Computed values

magnesium hafnate (R3c)
functional: DFT-HSE06
calculated bandgap energy: 6.92 eV

GdCoRuGe2 (I-4m2)
functional: DFT-r2SCAN
modulus of rigidity (G): 76 GPa
Young's modulus: 193 GPa

LiTcO4·3H2O (P63mc)
functional: r2SCAN+rVV10
bulk elastic modulus: 29 GPa

OsBr2F2 (Cmmm)
functional: r2SCAN+rVV10
maximum atomic magnetic moment μ_max: 0.91 μ_B
spontaneous magnetization: 0.00 T
FM stabilisation energy against the most favourable competing order: -44 meV per magnetic atom

CaPbSe2(110) surface (P4/mmm)
functional: r2SCAN+rVV10
surface energy γ: 0.44 J m⁻²

Rb2AsS3 (C2/m)
functional: DFT-r2SCAN
net magnetic moment μ: 0.00 μB/atom

Cd4Te3Se (Pmn21)
functional: r2SCAN+rVV10
bulk elastic modulus: 45 GPa

Mg4ZrN4 (P-1)
functional: DFT-r2SCAN
bulk elastic modulus: 113 GPa

Hf2Ni3Si (P63/mmc)
functional: DFT-r2SCAN
net magnetic moment μ: 0.00 μB/atom

Rh3CuZn4 (I4/mmm)
functional: DFT-r2SCAN
theoretical density: 10.05 g/cc
decomposition energy (negative if stable): -2 meV/atom
cohesive energy (E_coh): 3.68 eV per atom
density of states at the Fermi energy: 0.25 per eV per atom

Zr2PbC (P63/mmc), compare: elements
functional: DFT (LDA)
DFT-LDA atomic volume: 17.77 Å^3/atom
LDA formation energy: -0.778 eV per atom

AgPt2Se3 (P-3m1)
functional: derived from the RPA on the volume (on r2SCAN's orbitals)
density (RPA): 9.90 g/cc

Ti4NbTe8 (C2/m)
functional: r2SCAN+rVV10
remark: the magnetic order is undecided
maximum atomic magnetic moment μ_max: 0.93 μ_B
spontaneous magnetization: 0.10 T
magnitude of the spin polarisation P at the Fermi energy: 58 %
FM stabilisation energy against the most favourable competing order: 4 meV per magnetic atom

wurtsalt ZnZrN2 (P3m1)
functional: DFT-HSE06
calculated bandgap energy: 3.21 eV

lithium zinc phosphide(331) surface (F-43m)
functional: DFT-r2SCAN
surface energy γ: 0.68 J m⁻²

MgTe (F-43m)
functional: HSE06, with r2SCAN's spin-orbit correction
calculated absorber band gap in the cell: 3.07 eV
experiment: band gap 3.6 eV

Ti2In2N (P63/mmc)
functional: DFT-r2SCAN
modulus of rigidity (G): 59 GPa
Young's modulus: 152 GPa

ZnBeTe2 (P-4m2)
functional: the RPA on the bulk modulus (on r2SCAN's orbitals)
B_RPA: 57.1 GPa

Mn4Co5Ga (P4/mmm)
functional: DFT-r2SCAN
modulus of rigidity (G): 112 GPa
Young's modulus: 280 GPa

In2Ge2O7 (Fd-3m)
functional: DFT-r2SCAN
volume per atom: 10.5 Å^3/atom
experiment: In2Ge2O7 (C2/m): volume 12.73 Å³/atom (300 K, diffraction)

AgWO4 (P-1)
functional: r2SCAN+U
volume per atom: 12.8 Å^3/atom

ThFe4Co(10-11) surface (P-6m2)
functional: DFT-r2SCAN
surface energy γ: 2.06 J m⁻²

LiCN (Pnma)
functional: derived from r2SCAN and from AFQMC on cohesion (with the RPA's size correction)
AFQMC cohesive energy density: 0.291 eV/Å³

Mn3Sn(PO4)4 (Pm)
functional: r2SCAN+U
maximum atomic magnetic moment μ_max: 4.04 μ_B
spontaneous magnetization: 0.00 T
FM stabilisation energy against the most favourable competing order: -3 meV per magnetic atom